First-principles data

Q: What does B3LYP give for Li2SO4·H2O (space group P21, No. 4)?
A: The calculated VBM–CBM gap is 7.7 eV.

Task: estimate the rVV10 result for LiSrAlF6 (space group P-31c).
Answer: cell parameter a 5.108 Å and lattice constant c 10.309 Å
As measured, it has a = 5.084, c = 10.21 Å (LiCaAlF6 type).

Task: estimate the HSE06 hybrid DFT result for YbVO4 (space group I41/amd).
Answer: atomic volume 13 A^3/atom
As measured, it has a volume of 12.87 Å³/atom (diffraction).

Task: estimate the GGA-PBEsol result for EuSe2 (europium diselenide) (space group I4/mcm, No. 140).
Answer: enthalpy of formation -1.4 eV/atom

Task: estimate the optB88-vdW result for tetragonal Ru2Ge3.
Answer: atomic volume 16 A^3/atom
Experimentally, it has a volume of 14.76 Å³/atom (diffraction).

Task: estimate the GGA-PBE result for tetragonal tungsten silicide (space group I4/mmm, No. 139).
Answer: cell parameter a 3.229 Å and lattice constant c 7.865 Å
In experiments on WSi2 (I4/mmm), a = 3.214, c = 7.83 Å (diffraction).

Task: estimate the HSE06 hybrid DFT result for D022 TaPd3 (space group I4/mmm).
Answer: cell parameter a 3.883 Å and lattice constant c 8.011 Å
Measurements on TaPd3 (I4/mmm) find a = 3.89 Å (TiAl3 type (DO22)).

Task: estimate the HISS result for Yb2CdS4 thiospinel (geometry optimized with r2SCAN).
Answer: calculated smallest direct band-gap energy Eg,dir 2.63 eV
In the lab, Yb2CdS4 (Fd-3m) shows a band gap of 2.4 eV (powder, 300 K, optical).

Q: What does r2SCAN+D3 give for chalcopyrite silver aluminium diselenide (space group I-42d, No. 122)?
A: The atomic volume is 24 A^3/atom.
Measurements on it find a volume of 23.83 Å³/atom (diffraction).

Q: What does r2SCAN+D3 give for rock-salt chromium(III) nitride (space group Fm-3m, No. 225)?
A: The atomic volume is 9 A^3/atom.
When it is measured, the volume is 8.92 Å³/atom (diffraction).

Task: estimate the BLYP result for YCo3B2 (space group P6/mmm, No. 191).
Answer: longitudinal sound speed 6.86 km s⁻¹, shear wave velocity 3.90 km s⁻¹ and θ_Debye 575 K
Experimentally, it has a Debye temperature of 573 K (calorimetric, specific heat).

Task: estimate the HSE06 with spin-orbit coupling result for B2 caesium chloride (structure relaxed with r2SCAN+rVV10).
Answer: calculated VBM–CBM gap 6.6 eV
When it is measured, the band gap is 8.3 eV.